First-principles data

We ran r2SCAN meta-GGA on Na2HgGeS4 (I-42m) and found that its bulk modulus is 39 GPa.
When Sc$_{2}$GaAl (No. 38) is calculated with r2SCAN meta-GGA, the bulk modulus is 80 GPa.
We ran r2SCAN meta-GGA on Ti3VRu (R3m) and found that its bulk modulus is 155 GPa.
When 2H-BaNiO3 (P63/mmc) is calculated with r2SCAN meta-GGA, the bulk modulus is 99 GPa.
When Pd$_{6}$PH$_{2}$ (No. 11) is calculated with r2SCAN meta-GGA, the bulk modulus is 163 GPa.
We ran r2SCAN meta-GGA on MgZn$_{3}$O$_{4}$ (No. 186) and found that its bulk modulus is 143 GPa.
When Os$_{4}$Te$_{3}$Se$_{5}$ (No. 1) is calculated with r2SCAN+rVV10, the bulk modulus is 161 GPa.
When ZnBe2Se3 (R3m) is calculated with r2SCAN+rVV10, the bulk modulus is 75 GPa.
We ran r2SCAN meta-GGA on Sc$_{2}$GeSiO$_{2}$ (No. 115) and found that its bulk modulus is 111 GPa.
When Ca$_{3}$CdO$_{4}$ (No. 139) is calculated with r2SCAN meta-GGA, the bulk modulus is 123 GPa.
We ran r2SCAN+U on TiTa$_{2}$O$_{3}$ (No. 123) and found that its bulk modulus is 265 GPa.
We ran r2SCAN+rVV10 on Tl$_{4}$Zr$_{3}$Te$_{8}$ (No. 213) and found that its bulk modulus is 29 GPa.
When Ti$_{2}$TaO$_{3}$ (No. 174) is calculated with r2SCAN meta-GGA, the bulk modulus is 238 GPa.
When Mg$_{4}$TiN$_{4}$ (No. 2) is calculated with r2SCAN meta-GGA, the bulk modulus is 132 GPa.
When Cu7S3Cl4 (R3) is calculated with r2SCAN meta-GGA, the bulk modulus is 58 GPa.
When Ti$_{2}$W$_{3}$Al (No. 166) is calculated with r2SCAN meta-GGA, the bulk modulus is 189 GPa.
When RbCu2TaTe4 (Pma2) is calculated with r2SCAN meta-GGA, the bulk modulus is 16 GPa.
When CuGaWMo2O8 (Cmc21) is calculated with r2SCAN meta-GGA, the bulk modulus is 212 GPa.
We ran r2SCAN meta-GGA on CaHgTi2O6 (P42/nmc) and found that its bulk modulus is 201 GPa.
We ran r2SCAN+U on SrFeP2O7 (P21/c) and found that its bulk modulus is 70 GPa.
When NiO$_{2}$ (No. 205) is calculated with r2SCAN+U, the bulk modulus is 182 GPa.
We ran r2SCAN meta-GGA on PbO (No. 129) and found that its bulk modulus is 24 GPa. As measured, PbO (P4/nmm) has a bulk modulus of 23.1 GPa (powder, high-pressure X-ray diffraction).
When NaBiFeNbO6 (R3) is calculated with r2SCAN+U, the bulk modulus is 105 GPa.
When RuIrSb$_{5}$Te (No. 12) is calculated with r2SCAN meta-GGA, the bulk modulus is 102 GPa.
We ran DFT (PBEsol) on CaThH4 (P4/mmm) and found that its bulk modulus is 67 GPa.
We ran r2SCAN meta-GGA on AgMg2InS4 (Cmmm) and found that its bulk modulus is 80 GPa.
When Hf$_{4}$ZrAl$_{3}$C$_{7}$ (No. 194) is calculated with r2SCAN meta-GGA, the bulk modulus is 218 GPa.
When CaGa$_{2}$O$_{4}$ (No. 62) is calculated with r2SCAN meta-GGA, the bulk modulus is 128 GPa.
When AlGe2Si2As (Pmn21) is calculated with r2SCAN+rVV10, the bulk modulus is 83 GPa.
When KHg2 (Imma) is calculated with DFT (PBEsol), the bulk modulus is 21 GPa.
When V$_{3}$RhN (No. 221) is calculated with r2SCAN meta-GGA, the bulk modulus is 249 GPa.
We ran r2SCAN+rVV10 on NbRhGe (No. 216) and found that its bulk modulus is 194 GPa.